sodium silver gold sulfide (Na2AgAuS2) in C2/c, no. 15 by PBEsol → magnetic moment 0.00 μB/atom
lutetium tantalum oxide (Lu3TaO7) in Pnma, no. 62 by r²SCANh → magnetic moment 0.00 μB/atom
orthorhombic YTiO3 by PBE → magnetic moment 0.20 μB/atom [measured: saturation moment per atom = 0.16 μB (orthorhombic GdFeO3-type perovskite, single crystal, magnetometry)]
NdMnO3 in Pnma by r²SCAN+U+rVV10 (remark: 4f moments left out; the magnetic order is undecided) → magnetic moment 0.80 μB/atom
dipotassium sulfate (K2SO4) in P-3m1, no. 164 by r2SCAN → magnetic moment 0.00 μB/atom
lithium lutetium oxide (LiLu3O5) in C2, no. 5 by HSE06 → magnetic moment 0.00 μB/atom
CaHf2O3F4 in R-3m, no. 166 by HSE06 → magnetic moment 0.00 μB/atom
Hf-Rh-Ir-Bi compound Hf3Rh2IrBi3 in I-4m2, no. 119 by PBE → magnetic moment 0.00 μB/atom
Sc-Mn-Co-Al compound Sc2MnCo4Al in P4/mmm, no. 123 by r2SCAN → magnetic moment 0.00 μB/atom
Pd-Ga compound Pd3Ga in I4/mcm, no. 140 by PBE → magnetic moment 0.00 μB/atom
disulphur dinitride (S2N2) in P21/c, no. 14 by r²SCAN+D4 → magnetic moment 0.00 μB/atom
ScPtP in Pnma by r2SCAN → magnetic moment 0.00 μB/atom
sodium thallium indium fluoride (NaTl2InF6) in Fm-3m, no. 225 by r2SCAN → magnetic moment 0.00 μB/atom
Ti3Re3Si2B in P-62m, no. 189 by PBE → magnetic moment 0.00 μB/atom
hafnium rhenium phosphide (HfReP) in P-62m, no. 189 by r2SCAN → magnetic moment 0.00 μB/atom
chromium rhenium boride (Cr3ReB2) in Pmc21, no. 26 by r2SCAN → magnetic moment 0.00 μB/atom
VOs in Pm-3m by PBEsol → magnetic moment 0.00 μB/atom
potassium nickel arsenide (KNi2As4) in I4/mmm, no. 139 by PBE → magnetic moment 0.00 μB/atom
Nb-Co-Ni-Sn compound Nb2CoNiSn2 in P-4m2, no. 115 by r2SCAN → magnetic moment 0.00 μB/atom
GdPt9 in R-3m by PBE → magnetic moment 0.00 μB/atom
BPS3 in P212121, no. 19 by r²SCAN+rVV10 → magnetic moment 0.00 μB/atom
Ba2GeTe2Se2 in P21/m by r²SCAN+rVV10 → magnetic moment 0.00 μB/atom
hafnium zirconium oxide (HfZrO) in P3m1, no. 156 by r2SCAN → magnetic moment 0.00 μB/atom
Tl2Cu2PdO4 in I4/mmm by r²SCAN+rVV10 → magnetic moment 0.00 μB/atom
ScTiNb2CN3 in P3m1 by r2SCAN → magnetic moment 0.00 μB/atom
Zr-Al compound Zr2Al in Fddd, no. 70 by PBE → magnetic moment 0.00 μB/atom
Th-Pt-Cu compound ThPt2Cu in R-3m, no. 166 by r2SCAN → magnetic moment 0.00 μB/atom
lithium strontium beryllium fluoride (Li2SrBeF6) in P1, no. 1 by HSE06 → magnetic moment 0.00 μB/atom
sodium cadmium chloride (Na2CdCl4) in Pbam, no. 55 by r²SCAN+rVV10 → magnetic moment 0.00 μB/atom
tantalum palladium hydride (Ta2PdH2) in I4/mmm, no. 139 by PBE → magnetic moment 0.00 μB/atom
NaBe2NF2 in P-3m1, no. 164 by r²SCAN+rVV10 → magnetic moment 0.00 μB/atom
Cr-Fe-Ni compound CrFe2Ni in P4/mmm, no. 123 by r2SCAN → magnetic moment 0.47 μB/atom